First-principles data

1. HgNa₂SiS₃Se (Cm): r²SCAN ΔEf -0.89 eV/atom
2. LuCuO2 (P63/mmc), -0.5% biaxial strain in the (10-10) plane: GGA-PBEsol static k value 11.2
3. palladinite (palladium oxide): r²SCAN (remark: without LO-TO splitting) maximum zone-center phonon frequency (no LO-TO splitting) 606 cm⁻¹ [measured: highest zone-centre phonon = 651 cm⁻¹ (single crystal, polarized Raman scattering)]
4. Rb2TeS2 (Cmc21), +2% biaxial strain in the (001) plane: HSE calculated band gap 1.95 eV
5. CdHOBr (P6₃mc), +4.5% equibiaxial strain in (0001): vdW-DF2 strain energy 16.54 meV per atom, average in-plane stress (tensile positive) 3.115 GPa
6. WVN (P3m1): GGA-PBEsol compression modulus 301 GPa
7. C15 V₂Ta: PBEsol+DMFT largest local d moment surviving at long times in the paramagnet 0.226 μ_B, highest instantaneous on-site magnetic moment of the d electrons 1.870 μ_B, quasiparticle mass enhancement 1/Z 1.168
8. CdZnTi₈ (Cmmm): r2SCAN+SOC DOS within ~0.4 eV of EF 1.153 states/eV per atom, mixing enthalpy with respect to I4/mmm Ti₄Zn and I4/mmm Ti₄Cd 16.02 meV per atom
9. Sr₄SSe₃ (P4/mmm): DFT-LDA volume 28.0 Å^3/atom
10. Zr₂NaKO₆ (Cm): r²SCAN mass per unit volume 4.011 g/cm3, average nearest-neighbor distance 2.019 Å, cell parameter a 11.15 Å, cell length b 4.068 Å, c 7.106 Å, lattice angle β of the conventional cell 119.0 °
11. NbCuO₃ (C2/m): PET-OMAD-S+D3(BJ) (machine-learned potential) volume 12.7 Å^3/atom [measured: volume = 13.54 Å³/atom (diffraction)]
12. InGaAl2O6 (R-3): TASK (remark: doubtful) hole effective mass mh* harmonically averaged over directions 1.916 m_e
13. Ga₂InMn₂ (Cmmm): DFT-LDA (remark: not the ground state) calculated band gap 0.00 eV
14. GaHg₂CuTe₃S (Cm), +3.6% equibiaxial strain in (001): PET-OMAD-S+D3(BJ) (machine-learned potential) min. optical phonon freq. at Γ (imag. as negative) 31.22 cm⁻¹
15. Na₃HF₂ (Immm): DFT-LDA (remark: doubtful) hole effective mass mh* harmonically averaged over directions 2.984 m_e
16. Cd3PbSn2Se4Te2 (C2): HSE volume 27.2 Å^3/atom
17. Ca2RuZn6 (P-3m1): r²SCAN volume 17.9 Å^3/atom
18. Ag2Bi2O2SSe (P4mm): r2SCAN+D3(BJ) calculated band gap 0.82 eV
19. YBaF₅ (P4/mmm), -0.75% equibiaxial strain in (001): GGA-PBEsol strain energy 0.976 meV per atom, average in-plane stress (tensile positive) -1.528 GPa
20. Zn₃Hg₃Cd₂Se₈ (P3m1): r²SCAN ΔEf -0.57 eV/atom
21. Ti₃ZrC₄ (Pmmm): HSE volume 10.8 Å^3/atom
22. Zn₁₂Mn (Im3̄): GGA-PBEsol min. optical phonon freq. at Γ (imag. as negative) 62.19 cm⁻¹
23. AuRbCsP (Ama2): EV93 calculated band gap 1.28 eV
24. In₂Mg₆La (P4/mmm), lattice fixed to that of SrMg₆In₂: PET-OMat-S (machine-learned potential) min. optical phonon freq. at Γ (imag. as negative) 51.96 cm⁻¹
25. AlAg₂La (Fm3̄m): GGA-PBEsol DOS within ~0.2 eV of EF 0.436 states/eV per atom, mean Fermi speed 5.390 10⁵ m/s, free-carrier plasma energy averaged over all directions 4.071 eV, directionally averaged resistivity–mean free path product 17.99 10⁻¹⁶ Ω m²
26. K2Au2I3Cl (Cm): GGA-PBEsol hole effective mass mh* harmonically averaged over directions 1.425 m_e, maximum phonon frequency at Γ (simulation cell) 318.1 cm⁻¹, mixing enthalpy with respect to R3̄m KAuCl₂ and R3̄m KAuI₂ 6.168 meV per atom
27. Al₆GaP₃As₄ (C2/m): r²SCAN (remark: without LO-TO splitting) maximum zone-center phonon frequency (no LO-TO splitting) 309 cm⁻¹
28. GaAlPSb (Cc): DD-RSH-CAM calculated band gap 1.73 eV
29. Cu4Zn2Sn2Se7S (P1), at 4.5 GPa: r²SCAN cell parameter a 6.479 Å, cell length b 6.771 Å, c 7.788 Å, mass per unit volume 5.868 g/cm3, average nearest-neighbor distance 2.345 Å, smallest first-neighbour distance of zinc 2.319 Å
30. LaCaBa₁₀ (I4/mmm), +2% equibiaxial strain in (100): PBEsol+D3(BJ) DOS within ~0.4 eV of EF 1.682 states/eV per atom
31. V₃TaCN (Cm): r2SCAN+SOC calculated band gap 0.00 eV
32. GaInIr₂ (P4/mmm): GGA-PBEsol (remark: doubtful) mean Fermi speed 7.885 10⁵ m/s